Simulation summary

vdW-DF gives the (001) surface of SnGe3 (C2/m) (7.1 Å film, hydrogen-capped) a calculated VBM–CBM gap of 1.04 eV.

PBE predicts that a (100)-oriented MoGeSi surface (No. 31) (10.1 Å thick layer) has a calculated VBM–CBM gap of 0.00 eV.

PBE gives a (10-11)-oriented trigonal tellurium surface (11.6 Å thick layer) a calculated VBM–CBM gap of 0.00 eV. In experiments on bulk Te (P3121), the band gap is 0.33 eV (0 K).

HSE06@PBE predicts that CaAs2O6 (No. 162) has a calculated VBM–CBM gap of 5.61 eV.

PBE gives the (110) surface of TaTe4 (P4/mcc) (14.1 Å film) a calculated VBM–CBM gap of 0.00 eV. In experiments on bulk TaTe4 (P4/mcc), the band gap is 0 eV (metallic, no gap).

HSE06@PBE gives LuAlO3 (I4/mcm) a calculated VBM–CBM gap of 5.82 eV.

r2SCAN predicts that VGe2Sb (No. 160) has a calculated VBM–CBM gap of 0.00 eV.

PBEsol predicts that Y2ScIn3N6 (Pm) has a calculated VBM–CBM gap of 0.76 eV.

LDA gives the (11-20) surface of ScAlN2 (P3m1) (8.3 Å film) a calculated VBM–CBM gap of 2.14 eV.

HSE06@PBE predicts that InAlPAs (No. 31) has a calculated VBM–CBM gap of 1.95 eV.

HSE06 predicts that AlInN2 (P3m1) has a calculated VBM–CBM gap of 1.98 eV. Experimentally, Al0.5In0.5N (alloy, wurtzite, P63mc) has an optical gap of 2.56 eV (film, sputtered on sapphire, degenerate n-type 10^20-10^21 cm-3, Burstein-Moss shifted).

r2SCAN gives a (100)-oriented FeCoNi surface (No. 12) (11.9 Å thick layer) a calculated VBM–CBM gap of 0.00 eV.

LDA gives a two-dimensional crystal of scandium trichloride (ScCl3) (No. 148) (4-layer stack) a calculated VBM–CBM gap of 3.53 eV.

HSE03 predicts that h-tungstic oxide (No. 191) has a calculated VBM–CBM gap of 1.45 eV. When WO3 (hexagonal, P6/mmm) is measured, the band gap is 2.74 eV (nanostructure, UV-vis diffuse reflectance).

PBEsol predicts that NiFe (No. 12) has a calculated VBM–CBM gap of 0.00 eV.

PBEsol predicts that a (101)-oriented gamma titanium monoaluminide surface (4.6 Å thick layer) has a calculated VBM–CBM gap of 0.00 eV. In experiments on bulk TiAl (phase not stated), the band gap is 0 eV (metallic, no gap).

HSE06@PBE gives a two-dimensional crystal of ordered GaTe0.5Se0.5 (No. 164) (1 layer thick) a calculated VBM–CBM gap of 1.91 eV. Measurements on GaTe0.5Se0.5 (alloy, monoclinic, C2/m) find a band gap of 1.8 eV (nanostructure, photoluminescence).

PBEsol predicts that a (110)-oriented film of RhPd (≈8-Å-thick layer, film plane {100} in the underlying cubic frame, outermost Pd exchanged for Fe) has a calculated VBM–CBM gap of 0.00 eV.

HSE06@PBE predicts that Al2TeSe (R3m) has a calculated VBM–CBM gap of 1.42 eV.

HSEsol gives LiCrF4 (No. 10) a calculated VBM–CBM gap of 4.99 eV.

LDA predicts that a (010)-oriented BaZn2As2 surface (No. 62) (8.4 Å thick layer) has a calculated VBM–CBM gap of 0.68 eV. When bulk BaZn2As2 (tetragonal ThCr2Si2-type (beta), I4/mmm) is measured, the band gap is 0.23 eV (ceramic, four-probe dc conductivity).

HSE06@PBE gives beta-Sn3N4 (P63/m) a calculated VBM–CBM gap of 1.30 eV. Experiment gives Sn3N4 (γ, spinel, Fd-3m) a band gap of 1.55 eV.

HSE06@PBE gives a (10-10)-oriented alpha-gallium mononitride surface (11.0 Å thick layer) a calculated VBM–CBM gap of 2.86 eV. Experiment gives bulk GaN (P63mc) a band gap of 3.4 eV (bulk).

PBE0@PBE gives 4H-PbI2 (P63mc) a calculated VBM–CBM gap of 3.62 eV. As measured, PbI2 (P63mc) has a band gap of 2.46 eV (nanostructure, 6 nm, band-edge photoluminescence peak wavelength).